Q: What does r²SCAN+rVV10 give for CsPb14GdS16 (#123) (remark: the magnetic order is undecided)?
A: The largest atomic magnetic moment is 6.98 Bohr magnetons, the μ_0M_s is 0.10 T and the energy by which FM order is favored over the best competing order is -2 meV per magnetic atom.

Q: What does HSE06+D3 give for TlCdO(OH)2F (#4)?
A: The theoretical E_g^dir is 2.33 eV, the theoretical band gap with SOC is 2.28 eV, the density ρ is 7.16 g/cm^3 and the energy relative to the most stable decomposition products is 5 meV atom⁻¹.

Task: estimate the r²SCAN result for CaPbMg7Si7F48 (#146).
Answer: heat of formation -3.51 eV per atom

Task: estimate the r²SCAN result for Cs2Sc5Th3As4Te6 (R-3m).
Answer: elastic shear modulus 29 GPa and Young's modulus 75 GPa

Task: estimate the r²SCAN result for a H interstitial (H_i) in V2Ru (#139).
Answer: Δμ_tot of the cell upon incorporation of a single H atom 0.00 Bohr magnetons

Task: estimate the r²SCAN result for the (100) surface of Mn4FeCo3 (Immm).
Answer: work function 3.68 eV

Q: What does a calculation of Ce³⁺'s light (r²SCAN+U ΔSCF and a learned potential's force constants) give for YAlBr6 (#2)?
A: The width per band of the emission doublet of trivalent cerium at 300 K is 376 meV.

Q: What does r²SCAN+rVV10 give for the (0001) facet of Pt4Ge (#156)?
A: The surface energy γ is 1.14 J/m^2.

Task: estimate the r²SCAN result for the (013) facet of TiBeSi (#62).
Answer: work function 4.32 eV

Q: What does r²SCAN give for the (112) facet of Y2Zn (#62)?
A: The surface energy γ is 1.23 J/m^2.

Task: estimate the HSE result for PbLa2ZrO7 (#74).
Answer: theoretical energy gap 3.38 eV

Task: estimate the r²SCAN result for Ba2EuZn2 (#63).
Answer: magnetization M 0.00 μB per atom

Q: What does r²SCAN give for CaPbScTaO6 (#146)?
A: The density ρ is 7.27 g/cm^3, the energy relative to the most stable decomposition products is 27 meV atom⁻¹ and the E_coh per atom is 6.42 eV per atom.

Q: What does r²SCAN give for TaPd2 (#12)?
A: The magnetization M is 0.00 μB per atom.

Task: estimate the r²SCAN+rVV10 result for a Cu interstitial (Cu_i) in Cd6SnSe8 (#216).
Answer: excess volume of the cell with one added Cu atom over the pristine cell 19.1 Å3 and Δμ_tot of the cell upon incorporation of a single Cu atom 0.00 Bohr magnetons

Q: What does r²SCAN give for La2Rh (#62)?
A: The V/N is 28.4 A^3/atom.

Task: estimate the r²SCAN result for Hf8N8Te9 (#166).
Answer: theoretical energy gap 0.00 eV

Task: estimate the r²SCAN result for ZnAl (#194).
Answer: V/N 15.2 A^3/atom

Task: estimate the r²SCAN result for the (010) facet of CsPt4Ge3 (#63).
Answer: work function 1.61 eV

Q: What does r²SCAN give for AlTi9N12 (#12)?
A: The magnetization M is 0.00 μB per atom.

Q: What does r²SCAN give for Ti14Sn4TaMoO40 (#2)?
A: The magnetization M is 0.00 μB per atom.

Task: estimate the GGA-PBEsol result for YCoGa (#62).
Answer: elastic shear modulus 47 GPa and Young's modulus 123 GPa

Q: What does r²SCAN+rVV10 give for W18MoS35 (#156)?
A: The heat of formation is -0.82 eV per atom.

Q: What does r²SCAN+rVV10 give for the (111) facet of Cs2C2O4 (#55)?
A: The E_vac − E_VBM is 4.71 eV.

Task: estimate the r²SCAN result for ZnBeSiO4 (#161).
Answer: magnetization M 0.00 μB per atom

Task: estimate the r²SCAN result for MoFe4Ge4 (#87).
Answer: magnetization M 0.00 μB per atom

Task: estimate the r²SCAN result for SmCoGa5 (#123).
Answer: elastic shear modulus 61 GPa and Young's modulus 151 GPa

Q: What does r²SCAN give for Co3CuGe4 (#146) (remark: the magnetic order is undecided)?
A: The largest atomic magnetic moment is 0.36 Bohr magnetons, the μ_0M_s is 0.11 T, the absolute spin polarisation at the Fermi level is 9 % and the energy by which FM order is favored over the best competing order is 3 meV per magnetic atom.

Q: What does r²SCAN give for Cu2HgZn3Al2Te8 (#5)?
A: The V/N is 28.8 A^3/atom.

Task: estimate the r²SCAN result for Na2SiO3 (Cc).
Answer: V/N 12.4 A^3/atom
Experiment gives Na2SiO3 (Cmc21) a volume of 12.58 Å³/atom (diffraction).

Task: estimate the r²SCAN result for MgSiTeO6 (#149).
Answer: magnetization M 0.00 μB per atom

Task: estimate the r²SCAN result for the (010) surface of Li9Mg8Ni2 (Cmmm) (no spin).
Answer: surface energy γ 0.44 J/m^2